Simulation summary

Within HSE06, Al12NbTiW2 (space group #47) (+1.5% uniaxial strain along [100]) is found to have a calculated band gap of 0.00 eV.
Within AM05, Ca2CrAs3 (space group P-1) (remark: doubtful: it includes the strain energy of another functional's geometry) is found to have a formation energy from the elements of -0.66 eV atom⁻¹.
Within EAM (force field), Ag2Al6MoNi (space group #38) (-2% uniaxial strain along [100]) (remark: doubtful: it relaxed to a cell whose proportions differ from the given one's by over 8%) is found to have a cell volume per atom of 16.8 Å³/atom.
Within HISS, Np2S5 (space group #137) (remark: doubtful: the k-mesh, or the interpolation on it, may be too coarse) is found to have a net magnetic moment μ of 0.76 μB/atom.
Al3Cu3Ru (space group #160) (-1% uniaxial strain along [11-20]) was studied in HISS, where its cell volume per atom equals 13.5 Å³/atom.
Co5P2Y2 (space group #123) (-1.5% biaxial strain in the (001) plane) was studied in HSE06 (remark: doubtful: the run may have ended in a false, metastable or unconverged electronic or spin state), where its average DOS within approximately ±0.2 eV of the Fermi level equals 0.225 states/eV per atom, its electron spin polarization in an energy window around E_F equals -9.54 % and its largest local spin magnetic moment μ_spin equals 1.875 μ_B.
Within HSE06, ScV2Ga4 (space group I4/mmm) is found to have an incompressibility of 133 GPa.
CaPd2GeSi (space group P4/nmm) was studied in r2SCAN, where its cell volume per atom equals 18.1 Å³/atom.
ilmenite NiO3Ti was studied in rSCAN, where its net magnetic moment μ equals 0.40 μB/atom. In experiments on it, the saturation moment per atom is 0.446 μB (in a saturating field, 1.5 K, pulsed-field magnetisation).
C4H4Br2 (space group P-1) was studied in LDA, where its direction-averaged hole mass m_h (harmonic mean) equals 3.010 m0.
Within r2SCAN, Hg3Se2Sn2Te3 (space group #12) is found to have an average DOS within approximately ±0.2 eV of the Fermi level of 0.302 states/eV per atom.
B4Nb3 (space group #71) (-1% biaxial strain in the (100) plane) was studied in PBEsol, where its calculated band gap equals 0.00 eV. Experiment gives unstrained B4Nb3 (Immm) a band gap of 0 eV (metallic, no gap).
Within HSE06, In4PSb3 (space group #121) is found to have a calculated E_g (direct) of 0.455 eV.
Within r2SCAN, Ag2Al3Mo2Ni (space group #99) is found to have a net magnetic moment μ of 0.21 μB/atom.
Within LDA, Al5Cu4Ir (space group #123) is found to have an average DOS within approximately ±0.2 eV of the Fermi level of 0.291 states/eV per atom.
Mg3Cu2Zn2P4 (space group P-3m1) (-0.8% uniaxial strain along [11-20]) was studied in PBEsol, where its average DOS within approximately ±0.4 eV of the Fermi level equals 0.077 states/eV per atom, its E_strain equals 0.464 meV/atom and its uniaxial stress (+ tensile, − compressive) equals -1.056 GPa.